First-principles data

Ni2GeO4 (space group Fd-3m), -1% biaxial strain in the (001) plane by optB86b-vdW → magnetic moment per atom 0.6 μB per atom
Cu1 O2 S1 Si1 (space group Pmc21), pressurized to 2 GPa by r2SCAN+D3(BJ) (remark: doubtful: the k-mesh, or the interpolation on it, may be too coarse) → magnetic moment per atom 0.1 μB per atom
stannite Cu2MnSnSe4 (space group I-42m), +2% biaxial strain in the (001) plane, other dimensions held by r2SCAN+rVV10 → magnetic moment per atom 0.6 μB per atom
Fe2 Ga2 La1 (space group I4/mmm) by PBEsol → magnetic moment per atom 0.7 μB per atom
fct CoPt, uniaxial [001] strain of +2% by HSE06 → magnetic moment per atom 1.2 μB per atom [expt.: unstrained CoPt (P4/mmm): net moment = 1.2 μB/atom]
Cr1 Cs2 F5 (space group P4/mmm) by r²SCAN → magnetic moment per atom 0.0 μB per atom
AcCuF6 (space group C2/m) by PBEsol+SOC → magnetic moment per atom 0.0 μB per atom
La1 O1 Ti1 (space group P4/nmm) by LAK → magnetic moment per atom 0.3 μB per atom
Fe2 Mn1 Ni3 (space group P2/m) by rVV10+SOC → magnetic moment per atom 1.4 μB per atom
ThCr2Si2-type LaCo2P2, pressurized to 6 GPa by PBEsol → magnetic moment per atom 0.2 μB per atom [expt.: LaCo2P2 (I4/mmm) at ambient pressure: saturation moment per atom = 0.16 μB]
Cs2 F5 Mo1 (space group P4/mmm) by HISS (remark: not the ground state) → magnetic moment per atom 0.4 μB per atom
Au1 Co1 K2 O4 (space group Pm) by mBEEF → magnetic moment per atom 0.0 μB per atom
Ba2LaRuO6 (space group R-3), +2% uniaxial strain along [11-20] by HSE06 (remark: not the ground state) → magnetic moment per atom 0.3 μB per atom
hcp Co (space group P63/mmc) by PBEsol → magnetic moment per atom 1.6 μB per atom [expt.: saturation moment per atom = 1.72 μB (from saturation magnetisation)]
Pt1 S2 Se2 V1 (space group P3m1) by rVV10 → magnetic moment per atom 0.2 μB per atom
Al1 Ce2 O6 Ti1 (space group R-3) by HISS → magnetic moment per atom 0.3 μB per atom
Fe1 La2 O6 Zn1 (space group R-3), pressurized to 20 GPa by PBEsol+SOC → magnetic moment per atom 0.2 μB per atom
Br6 Mn1 Pt1 (space group R-3) by HSE06 → magnetic moment per atom 0.0 μB per atom
F6 Fe1 Li1 (space group R-3) by DD-PBE0 → magnetic moment per atom 0.4 μB per atom
Ge3 Hf1 Mn3 Sc2 (space group Amm2) by HSE06 → magnetic moment per atom 1.2 μB per atom
Ni2 Si4 Ti1 V1 (space group P4/mmm) by LDA (VWN) → magnetic moment per atom 0.1 μB per atom
Cr1 Cu1 O2 (space group Cmcm), uniaxial [100] strain of -1.5% by HSE06 → magnetic moment per atom 0.0 μB per atom
I4 Mg1 V1 (space group R-3m), uniaxial [11-20] strain of +2.4% by rVV10 → magnetic moment per atom 0.5 μB per atom
Al1 Eu2 Ga1 (space group R3m) by optB86b-vdW+U → magnetic moment per atom 3.8 μB per atom